Computed values

Cd2SnPbGe2P2As2 (P1) by r²SCAN → mean density of states in a window of roughly ±0.2 eV centred on EF 0.062 states/eV per atom
VCoSi (P-62m) by PBEsol → mean density of states in a window of roughly ±0.2 eV centred on EF 1.094 states/eV per atom, degree of spin polarisation around EF -3.85 %, G_VRH 110.9 GPa, E_Hill 286.1 GPa, elastic constant C11 380.8 GPa, elastic constant C12 137.7 GPa
L10 CoPt (P4/mmm) by v2-sregTM → mean density of states in a window of roughly ±0.2 eV centred on EF 0.842 states/eV per atom, mean carrier speed at the Fermi energy 4.318 10⁵ m/s, degree of spin polarisation around EF -55.17 %, largest on-site spin moment 1.978 μB; vs observed: ordered moment = 1.7 μB (for Co, on a powder)
La3AlO (Pm-3m) by sX-LDA → mean density of states in a window of roughly ±0.2 eV centred on EF 0.370 states/eV per atom
VRu2Zn (P4/mmm) by M06-SX → mean density of states in a window of roughly ±0.2 eV centred on EF 0.300 states/eV per atom, mean carrier speed at the Fermi energy 6.748 10⁵ m/s
Ta2Pd3Ag (P4mm) by LDA → mean density of states in a window of roughly ±0.2 eV centred on EF 0.567 states/eV per atom
V2CSe2 (R-3m), using the Nb2CSe2 cell parameters by r²SCAN+D3(BJ) → mean density of states in a window of roughly ±0.2 eV centred on EF 0.429 states/eV per atom
Al4NAs3 (Amm2), (010) plane strained biaxially by +2% by AM05 (remark: doubtful: the average over energy may be far from the value at the Fermi level itself, and can even change the other way) → mean density of states in a window of roughly ±0.2 eV centred on EF 0.118 states/eV per atom
TaIr2Ni (P4/mmm) by LDA (VWN) → mean density of states in a window of roughly ±0.2 eV centred on EF 0.787 states/eV per atom, mean carrier speed at the Fermi energy 2.975 10⁵ m/s
TiZn5 (Cmmm), on the lattice of HfZn5 by PBEsol → mean density of states in a window of roughly ±0.2 eV centred on EF 0.474 states/eV per atom
hexagonal vanadium disilicide, -2.4% uniaxial deformation along [11-20] by WC → mean density of states in a window of roughly ±0.2 eV centred on EF 0.590 states/eV per atom
Pd3In (P63/mmc) by MS-PBEl → mean density of states in a window of roughly ±0.2 eV centred on EF 0.867 states/eV per atom
Sc2CuIn (P4/mmm), at 1 GPa by HSE03 → mean density of states in a window of roughly ±0.2 eV centred on EF 0.537 states/eV per atom, mean carrier speed at the Fermi energy 4.362 10⁵ m/s
AgY4Ga3 (P4/mmm) by r²SCAN → mean density of states in a window of roughly ±0.2 eV centred on EF 0.514 states/eV per atom
BaLaCu2Ge2 (P-3m1) by HSE12+SOC → mean density of states in a window of roughly ±0.2 eV centred on EF 0.325 states/eV per atom
Ba2Al6BiSb (Amm2) by BLYP → mean density of states in a window of roughly ±0.2 eV centred on EF 0.377 states/eV per atom
TiNi2In (Fm-3m) by r²SCAN+rVV10 → mean density of states in a window of roughly ±0.2 eV centred on EF 0.830 states/eV per atom, mean carrier speed at the Fermi energy 2.952 10⁵ m/s
As3Se2 (R-3m) by HSE06 (remark: doubtful: it relaxed to a cell whose proportions differ from the given one's by over 8%) → mean density of states in a window of roughly ±0.2 eV centred on EF 0.352 states/eV per atom
HfPdGe (P63mc) by MS2 → mean density of states in a window of roughly ±0.2 eV centred on EF 0.263 states/eV per atom
CoPd5 (P-62m), +0.75% biaxial strain in the (10-10) plane by PBEsol → mean density of states in a window of roughly ±0.2 eV centred on EF 1.381 states/eV per atom, degree of spin polarisation around EF -71.03 %, largest on-site spin moment 2.225 μB, strain energy Es 1.466 meV/atom, mean in-plane stress (negative in compression) 2.261 GPa
MoRu (Pm-3m) by HSE06 → mean density of states in a window of roughly ±0.2 eV centred on EF 0.747 states/eV per atom, degree of spin polarisation around EF 32.44 %, largest on-site spin moment 0.759 μB
Zr2N (P-3m1) by HSEsol → mean density of states in a window of roughly ±0.2 eV centred on EF 0.641 states/eV per atom, mean carrier speed at the Fermi energy 3.345 10⁵ m/s
ScMn2Si2 (I4/mmm) by WC → mean density of states in a window of roughly ±0.2 eV centred on EF 0.570 states/eV per atom, degree of spin polarisation around EF 12.84 %, largest on-site spin moment 1.736 μB
MgTiGa2 (P4/mmm) by HSE06 → mean density of states in a window of roughly ±0.2 eV centred on EF 0.277 states/eV per atom, mean carrier speed at the Fermi energy 6.930 10⁵ m/s, G_VRH 68.88 GPa, E_Hill 165.9 GPa, elastic constant C11 185.4 GPa, elastic constant C12 32.76 GPa